DFT-r2SCAN predicts that V<sub>N</sub><sup>0</sup> in Zn<sub>2</sub>TiON<sub>2</sub> (space group Cmc2<sub>1</sub>) (N-rich) has an energy of formation of 2.9 eV. DFT-r2SCAN gives Au<sub>2</sub>SnO<sub>3</sub> (gold tin oxide) (space group P2<sub>1</sub>2<sub>1</sub>2<sub>1</sub>) a V/N of 16 Å3/atom. HSEsol predicts that ordered Cd<sub>0.5</sub>Zn<sub>0.5</sub>Te<sub>0.75</sub>Se<sub>0.1875</sub>S<sub>0.0625</sub> (space group C2) has a V/N of 29 Å3/atom. r²SCAN+D4 predicts that the (001) face of HfTaSe (hafnium tantalum selenide) (space group P4/nmm) has a work function Φ of 4.0 eV. DFT-r2SCAN gives the Zr-Ir-Be compound Zr<sub>3</sub>Ir<sub>5</sub>Be<sub>2</sub> (space group P4/mbm) a total magnetic moment per atom of 0.0 μB per atom. DFT-r2SCAN gives the Th-Sc compound ThSc<sub>2</sub> (space group Cmcm) a formation energy per atom of 0.1 eV atom⁻¹. DFT-r2SCAN predicts that Pd2Au5Zn (space group P4mm) has a bulk modulus K of 154 GPa. DFT-r2SCAN gives the (010) face of Nb-Al compound NbAl (space group Cmmm) a work function Φ of 4.0 eV. r²SCAN+rVV10 predicts that the (100) face of Na<sub>2</sub>CuP (sodium copper phosphide) (space group Cmcm) has a surface energy γ of 0.5 J/m2. DFT-HSE06 predicts that metamunirite (NaVO<sub>3</sub>) has a calculated lowest direct bandgap of 4.70 eV. In the lab, NaVO3 (C2/c) shows a band gap of 3.1 eV (powder, 295 K, diffuse reflectance). DFT-r2SCAN predicts that Y<sub>11</sub>MoF<sub>36</sub> (yttrium molybdenum fluoride) (space group P1) has a V/N of 11 Å3/atom. DFT-r2SCAN predicts that srilankite ZrTi<sub>2</sub>O<sub>6</sub> has a density of 4.95 g/cm³, an energy relative to competing phases of 0 meV atom⁻¹ and a cohesive energy (E<sub>coh</sub>) of 7.03 eV atom⁻¹. In experiments on it, the density is 4.77 g/cm³ (srilankite). DFT-HSE06 gives Na<sub>2</sub>ZnGeO<sub>4</sub> (space group Pc) a total magnetic moment per atom of 0.0 μB per atom. r²SCAN+rVV10 gives Sc<sub>2</sub>Se<sub>2</sub>S (space group C2/m) a formation energy per atom of -2.0 eV atom⁻¹. DFT-HSE06 predicts that CdCl2 (space group I-42d) has a calculated energy gap of 4.5 eV. In the lab, CdCl2 (phase not stated) shows a band gap of 6.7 eV (35 K, approximate, onset of interband transition above exciton peak, reflectance). DFT-HSE06 predicts that BaAlF<sub>5</sub> (barium aluminum fluoride) (space group P2<sub>1</sub>2<sub>1</sub>2<sub>1</sub>) has a calculated lowest direct bandgap of 10.01 eV and a calculated E<sub>g</sub>^SOC of 10.01 eV.